Simulation summary

* BN in P-6m2, sheet, 3 layers: HSE06@PBE calculated E<sub>g</sub> (direct) 5.986 eV; vs expt.: BN (hexagonal (layered), P63/mmc): smallest direct gap = 6.42 eV (film, 300 K, photocurrent excitation spectroscopy)
* Ruddlesden-Popper barium orthostannate(001) in I4/mmm, No. 139, t<sub>film</sub> = 19.9 Å: HSE06@PBE calculated E<sub>g</sub> (direct) 4.053 eV
* Cl1 Ga2 I1 Te2 in P2/m, No. 10: HSE06@PBE calculated E<sub>g</sub> (direct) 2.391 eV
* beta-sodium borohydride(001) in P4<sub>2</sub>/nmc, No. 137, t<sub>film</sub> = 5.8 Å: HSE06 calculated E<sub>g</sub> (direct) 6.897 eV
* molybdenum dibromide dioxide in Cc, No. 9, two-dimensional structure, 1 layer thick: HSE06@PBE calculated E<sub>g</sub> (direct) 2.440 eV
* sodium tantalate(11-20) in R3c, No. 161, t<sub>film</sub> = 8.2 Å: PBEsol calculated E<sub>g</sub> (direct) 2.883 eV; vs expt.: bulk NaTaO3 (orthorhombic, Pnma): band gap = 4.1 eV (direct)
* aluminum chloride in C2/m, No. 12, two-dimensional structure, 1 layer thick: PBE+D3(BJ) calculated E<sub>g</sub> (direct) 5.555 eV
* Cd1 Hg1 S4 Zn2 in P3m1, No. 156: PBE+D4 calculated E<sub>g</sub> (direct) 0.652 eV
* H2 K1 Rb1(11-20) in R-3m, No. 166, t<sub>film</sub> = 4.1 Å: HSE06+D3(BJ) calculated E<sub>g</sub> (direct) 3.288 eV
* Sb2Cl3I3 in P31m, sheet, 2 layers: PBE0@PBE calculated E<sub>g</sub> (direct) 3.314 eV
* elpasolite Cs2KScCl6 in Fm-3m: PBE calculated E<sub>g</sub> (direct) 4.044 eV
* In2GaP3 in I-4m2, (100) surface, 4.0 Å film: HSE06@PBE calculated E<sub>g</sub> (direct) 2.274 eV
* 3R-ZrCl2 in R3m: PBE+rVV10L calculated E<sub>g</sub> (direct) 1.495 eV
* As1 Cd2 Cl1(11-20) in R3m, No. 160, t<sub>film</sub> = 8.8 Å: PBEsol calculated E<sub>g</sub> (direct) 0.850 eV
* 1T-Sc<sub>2</sub>CCl<sub>2</sub> in P-3m1, No. 164, two-dimensional structure, 2 ML: LDA (VWN) calculated E<sub>g</sub> (direct) 1.032 eV
* Al1 As2 Ga1, (11-20) thin film, ~10 Å thick ({110} of the parent cubic lattice), outermost As replaced by Sb: PBE0@PBE calculated E<sub>g</sub> (direct) 1.847 eV